1. orthorhombic InAl3P4 (space group Pmm2), at the lattice parameters of InAl3As4: GLLB-SC calculated energy gap 2.88 eV
2. YCd2AsO6 (space group R3): GW (G₀W₀@HSE06) calculated energy gap 4.12 eV
3. hexagonal MnCuGa (space group P63/mmc), +2.4% (11-20) biaxial strain: HSE calculated energy gap 0.00 eV
4. FeIrSi2 (space group P4/mmm): DFT-LDA calculated energy gap 0.00 eV
5. rhombohedral Ti3CoPt2Ge3 (space group R32): HSEsol calculated energy gap 0.00 eV
6. cubic B4As3N (space group P-43m): GFN1-xTB (tight binding) calculated energy gap 1.42 eV
7. cubic Mo2Rh (space group Fd-3m): HISS calculated energy gap 0.00 eV
8. cubic Ta3Mo5 (space group Im-3m): HSE calculated energy gap 0.00 eV
9. 4H-Ge (space group P63/mmc), -0.8% uniaxial strain along [11-20]: r2SCAN0 calculated energy gap 1.39 eV
10. tetragonal Ge3Si5 (space group P-4m2), +2.4% (110) biaxial strain: HSE calculated energy gap 0.73 eV
11. alpha-GeSe (space group Pnma): HSE calculated energy gap 1.36 eV [observed: band gap = 1.08 eV (powder, optical reflectance)]
12. triclinic Cd2HgSeTe2 (space group P1): GW (G₀W₀@HSE06) calculated energy gap 0.90 eV
13. orthorhombic Ag2CuSn (space group Imm2): r²SCAN calculated energy gap 0.00 eV
14. cubic Ni4Sn5Ge3 (space group P-43m): HISS calculated energy gap 0.00 eV
15. hexagonal TaRhPt (space group P63/mmc), at the lattice parameters of TaRhCo: DFT-LDA calculated energy gap 0.00 eV
16. tetragonal Cu2HgTiTe4 (space group I-42m): HSE calculated energy gap 0.70 eV